Calculated properties

Experimentally, MgO (Fm-3m) has a volume of 9.34 Å³/atom (diffraction). B4 MgO was studied in PET-OMat-S+D3(BJ) (machine-learned potential), where its V/N equals 11.9 A^3/atom.
HfSnPb [Amm2] (1/1 superlattice) was studied in r2SCAN meta-GGA, where its density of states within about 0.4 eV of the Fermi energy equals 0.381 states/eV per atom.
Within HSE03, a two-dimensional (2D) nanosheet of Sb₂SSe₂ (bilayer, 180° twist, Se on top of S) is found to have a computed direct band gap of 0.662 eV.
Within DFT (PBEsol), RbKCu2C4 [P-4m2] (1 + 1 superlattice) is found to have an electron effective mass m* of 0.40 m_e.
Within r2SCAN meta-GGA, AlS [I4/mmm] is found to have a computed Eg of 0.85 eV.
MnCu₄ZnIn₂ [P4/mmm] was studied in HISS, where its net spin moment equals 0.55 μB per atom.
L12 TiZn₃ [Pm3̄m] was studied in HSE06 hybrid DFT, where its density of states within about 0.4 eV of the Fermi energy equals 0.564 states/eV per atom.
As measured, TiS2 (C2/m) has a volume of 39.12 Å³/atom (diffraction). spinel TiS₂ was studied in GFN1-xTB (tight binding), where its V/N equals 18.8 A^3/atom.
Within PET-OMat-S (machine-learned potential), Sc₄Mn₂Fe₂Si₃Ge [Pm] (4/4 superlattice) is found to have a ΔHf of -0.62 eV/atom.
TlAgS [P4/nmm] was studied in M06-2X, where its median photon energy hν for optical transitions equals 7.104 eV.
Within r2SCAN meta-GGA, Eu₂Zn₂SiGe [P6̄m2] (1/1 superlattice) is found to have a V/N of 22.2 A^3/atom.
Rb₂AgCuTe₂ [P6̄m2] was studied in vdW-DF-cx, where its V/N equals 31.6 A^3/atom.
Cs₂BiSbTe₄ [Pm] (2/2 superlattice) was studied in PBEsol+D3(BJ) (remark: doubtful: it includes the strain energy of another functional's geometry), where its ΔHf equals -0.61 eV/atom.
Within MS1, TiB [Pnma] is found to have a density of states within about 0.4 eV of the Fermi energy of 0.495 states/eV per atom.
Within DFT (PBEsol), AlB2-type TiB₂ [P6/mmm] is found to have a density of states within about 0.4 eV of the Fermi energy of 0.139 states/eV per atom.
Within DFT-LDA, Hf2Zr2C [P4/mmm] (1 + 1 superlattice) is found to have a V/N of 18.3 A^3/atom.